PBE+D3(BJ) run on AlB2As3 (space group P-3m1) finished: volume per atom = 16.2 Å³ per atom
PET-OMat-S (machine-learned potential) run on RuPt3Ni4Si8 (space group Pm) finished: ΔE_f = -0.55 eV per atom
PBE+D3(BJ) run on ordered Sn0.75Ge0.25Te2 (space group P2/m) finished: crystal density = 6.800 g/cc, average nearest-neighbour interatomic distance = 2.983 Å, a-axis length = 9.138 Å, lattice parameter b = 4.268 Å, unit-cell edge length c = 9.438 Å, conventional-cell β = 105.9 degrees
PBEsol run on Co3Fe (space group C2/m), (001) biaxial strain, ε = +2.4% finished: net magnetic moment μ = 1.84 Bohr magnetons per atom
TPSS run on SrMg2Bi2 (space group P-3m1) finished: reciprocal of the direction-averaged inverse hole effective mass = 0.109 mₑ
MACE-MPA-0 (machine-learned potential) run on CrFeNiCu (space group P4mm) (remark: without LO-TO splitting) finished: highest optical phonon frequency at Γ = 253 cm⁻¹
PET-OMat-S (machine-learned potential) run on Ge2ZrHfO6 (space group Pmm2) finished: volume per atom = 14.2 Å³ per atom
PBE run on In2GaAl3N6 (space group P31m), uniaxially strained by +1.2% along [0001] finished: average Poisson strain = -0.257 %
r2SCAN run on lautite (CuAsS) (space group Pnma), -1% biaxial strain in the (001) plane finished: volume per atom = 19.1 Å³ per atom; vs experiment: unstrained CuAsS (Pnma): volume = 19.35 Å³/atom (298 K, diffraction)
MS2 run on Nb8N5 (space group P4/mmm) finished: DOS near E_F (about ±0.4 eV) = 0.549 states/eV per atom
HSE06@PBE run on SnSi5C6 (space group P3m1), (0001) biaxial strain, ε = -0.8% finished: theoretical direct band gap = 3.376 eV
PET-OMat-S (machine-learned potential) run on LiNbO3-type MnSnO3 finished: compression modulus = 152 GPa; vs experiment: MnSnO3 (perovskite, Pnma): bulk modulus = 196 GPa (powder, isothermal, high-pressure phase, extrapolated to zero pressure, K' assumed 4, diamond anvil cell XRD)
HSE06@PBE run on Be2ZnF6 (space group C222), (001) biaxial strain, ε = +2.4% finished: theoretical direct band gap = 8.432 eV
PBEsol run on NaGe5 (space group P-42_1m), uniaxial ε_[110] = +2%, ε_⊥ = 0 finished: DOS near E_F (about ±0.4 eV) = 0.209 states/eV per atom, axial stress under uniaxial loading (tensile positive) = 2.553 GPa
PBE+U run on LaMnF7 (space group P2_1) finished: theoretical E_g sampled on the k-grid (possibly larger than the full-zone gap, set to 0 when less than 0.1 eV) = 2.70 eV
PBE run on zinc-blende SiC finished: Poisson's ratio (Voigt–Reuss–Hill average) = 0.160, Vickers hardness H_V from an empirical formula = 28.23 GPa, longitudinal wave speed c_L in a polycrystal = 12.07 km/s, transverse sound velocity v_t of the polycrystalline aggregate = 7.678 km/s, elastic Debye temperature θ_D = 1148 K; vs experiment: Poisson's ratio = 0.14 (3C (β)), Vickers hardness = 2500 kgf/mm² (β, pressureless-sintered dense commercial ceramic), longitudinal speed of sound = 11.2 km/s (cubic), Debye temperature = 1200 K (3C); SiC (phase not stated): transverse speed of sound = 7600 m/s (ceramic, 1.8% porosity)
PBE run on Pb2RuNbO6 (space group I4/m) finished: theoretical E_g = 0.00 eV
PBE+U run on BiMn3F12 (space group Im-3m) finished: net magnetic moment μ = 0.75 Bohr magnetons per atom
r2SCAN run on Mg4HfZrO8 (space group C2/m) finished: ΔE_f = -3.24 eV per atom
PET-MAD-S 1.6 (machine-learned potential) run on CoAuSe4 (space group P2_1/c), (001) biaxial strain, ε = +2% finished: E_strained − E_unstrained = 6.915 meV/atom, average in-plane normal stress (+ tensile, − compressive) = 2.748 GPa
LDA run on Sn2GeTe3 (space group P-3m1), +1.2% uniaxial strain along [1-100] finished: a-axis length = 4.307 Å, unit-cell edge length c = 10.70 Å, crystal density = 6.745 g/cc, average nearest-neighbour interatomic distance = 3.027 Å, minimum distance from Te to its nearest neighbors = 2.955 Å, maximum first-shell bond length around tellurium = 3.107 Å
PBE+D3(BJ) run on PtS2 (space group P6_3mc) finished: shear modulus (VRH average) = 32.91 GPa, Hill-averaged Young's modulus = 82.71 GPa, C11 = 184.7 GPa, C12 = 66.63 GPa, C13 = 26.07 GPa
HSE06@PBE run on CdS (space group P6_3mc) finished: theoretical E_g = 1.94 eV; vs experiment: CdS (phase not stated): band gap = 2.42 eV (direct, bulk)
PBE run on LaYAl2O6 (space group R32), (0001) biaxial strain, ε = +2.4% finished: strain perpendicular to the (0001) plane = -1.075 %
PBE run on TaNbCo6 (space group P4/mmm), +0.8% uniaxial strain along [001] finished: volume per atom = 12.0 Å³ per atom
SevenNet-l3i5 (machine-learned potential) run on MgCdZnTe3 (space group P3m1), (0001) biaxial strain, ε = +1% finished: E_strained − E_unstrained = 1.388 meV/atom, average in-plane normal stress (+ tensile, − compressive) = 0.658 GPa
LAK run on Ca2CdSb (space group Amm2) finished: volume per atom = 31.2 Å³ per atom
PBEsol run on Fe3CoNi2 (space group Pmmm), at 5 gigapascals finished: DOS near E_F (about ±0.2 eV) = 0.895 states/eV per atom, spin polarization near E_F = -52.31 %, maximum site-projected spin moment = 2.590 Bohr magnetons
PBEsol run on TiSiO4 (space group Cmmm) finished: electron effective mass m* = 0.82 mₑ
rigid-ion Morse (force field) run on rutile SnO2 (space group P4_2/mnm), uniaxially strained by +3% along [001] (remark: without LO-TO splitting) finished: highest optical phonon frequency at Γ = 852 cm⁻¹; vs experiment: unstrained SnO2 (rutile, P42/mnm): highest zone-centre phonon = 782 cm⁻¹ (single crystal, B2g, Raman active)
GFN1-xTB (tight binding) run on ordered Ge0.75Sn0.25 (space group P-4m2) finished: C44 = 33.30 GPa, Poisson's ratio (Voigt–Reuss–Hill average) = 0.323, Vickers hardness H_V from an empirical formula = 4.194 GPa, longitudinal wave speed c_L in a polycrystal = 4.449 km/s, transverse sound velocity v_t of the polycrystalline aggregate = 2.276 km/s, elastic Debye temperature θ_D = 256.0 K
PBEsol run on LaIr3 (space group R-3m), uniaxially strained by +2% along [1-100] (remark: doubtful: the cells may differ in a second way, such as a distortion that only some of them made, so their differences needn't come from the stated change) finished: DOS near E_F (about ±0.4 eV) = 0.893 states/eV per atom, E_strained − E_unstrained = 1.738 meV/atom, axial stress under uniaxial loading (tensile positive) = 3.169 GPa